First-principles data

Crystal & Symmetry & System & Theory & V/N [A^3/atom] & observed \\
\hline
Rb2ThBr2I4 & C2/m, monoclinic & - & PET-MAD-S 1.6 (machine-learned potential) & 44.4 & - \\
B20 RhSi & - & - & PBEsol & 12.8 & RhSi (P21/c): volume 13.04 Å³/atom (diffraction) \\
Be4Te3O & P-43m, cubic & - & MACE-MPA-0 (machine-learned potential) & 17.5 & - \\
cubic CaZrF6 & Fm-3m, cubic & biaxially strained by +1.6% in the (001) plane & PBEsol & 19.8 & - \\
In3AlP2As2 & P3m1 & -4.5% uniaxial strain along [1-100] & HSE06 & 25.1 & - \\
B2NP & P-4m2, tetragonal & biaxially strained by +2.4% in the (110) plane & LDA & 8.6 & - \\
ReRhCoSi & F-43m, cubic & - & HSE06 & 13.4 & - \\
AlSc2In & P4/mmm, tetragonal & - & PBEsol & 20.3 & - \\
Ti2GaC & R-3m, rhombohedral & - & PET-MAD-S 1.6 (machine-learned potential) & 13.6 & - \\
HfZrTi2Ni4Ge4 & Pm & - & PBEsol & 15.5 & - \\
Ba2ScAsO6 & Fm-3m, cubic & - & vdW-DF2 & 14.2 & - \\
2H-ScCuO2 & - & P = 5 GPa & PET-OMat-S+D3(BJ) (machine-learned potential) & 12.3 & ScCuO2 (P63/mmc) at ambient pressure: volume 12.79 Å³/atom (300 K, diffraction) \\
Sn4Se2STe & Cmmm, orthorhombic & - & B3LYP & 30.1 & - \\
LaIrZn & P-6m2, hexagonal & - & PET-OMAD-S (machine-learned potential) & 21.4 & - \\
MgZn2CdS3Se & Cm, monoclinic & - & PET-OMAD-S (machine-learned potential) & 22.1 & - \\
Na2TeO4 & I-42m, tetragonal & - & PBEsol & 19.4 & Na2TeO4 (Pbcn): volume 13.22 Å³/atom (diffraction) \\
RuB2-type OsB2 & - & P = 6 GPa & revTPSS & 8.9 & OsB2 (Pmmn) at ambient pressure: volume 9.18 Å³/atom (diffraction) \\
NbZrTa2Si2 & Fmm2, orthorhombic & - & PET-MAD-S 1.6 (machine-learned potential) & 16.8 & - \\
Hf4AgCu & P4/mmm & - & vdW-DF-cx & 19.1 & - \\
NbVAl6 & P4/mmm, tetragonal & - & LDA & 14.7 & - \\
Ba3Al2 & P-3m1, trigonal & - & PET-OMAD-S (machine-learned potential) & 40.0 & - \\
TiAlSb & P4/nmm, tetragonal & - & PBEsol & 19.0 & - \\
Mo6PtAg & Pm-3, cubic & - & EAM (force field) & 16.3 & - \\
Rh2Pt & Immm, orthorhombic & - & MS1 & 14.0 & - \\
TiSi3C4 & P3m1, trigonal & uniaxial [0001] strain of +1.6% & r²SCAN & 11.1 & - \\
Nb2TiSiC4 & P3m1, trigonal & uniaxial [11-20] strain of +0.8% & r²SCAN & 13.0 & - \\
Pt5Ga & C2/m, monoclinic & - & MACE-MPA-0 (machine-learned potential) & 15.4 & - \\
BaSrS2O8 & R-3, rhombohedral & - & r²SCAN & 14.6 & - \\
SrTiO3 & R-3 & +3% biaxial strain in the (10-10) plane & r²SCAN & 13.7 & unstrained SrTiO3 (Pm-3m): volume 11.91 Å³/atom (diffraction) \\
Cu2NbAs2 & P-3m1, trigonal & - & HSE06 & 16.3 & - \\
V3Cu2 & I4/mmm, tetragonal & P = 6 GPa & vdW-DF3-opt1 & 12.0 & - \\
Li2InAlSeS3 & P1, triclinic & biaxially strained by -0.8% in the (001) plane & PET-MAD-S 1.6 (machine-learned potential) & 22.0 & - \\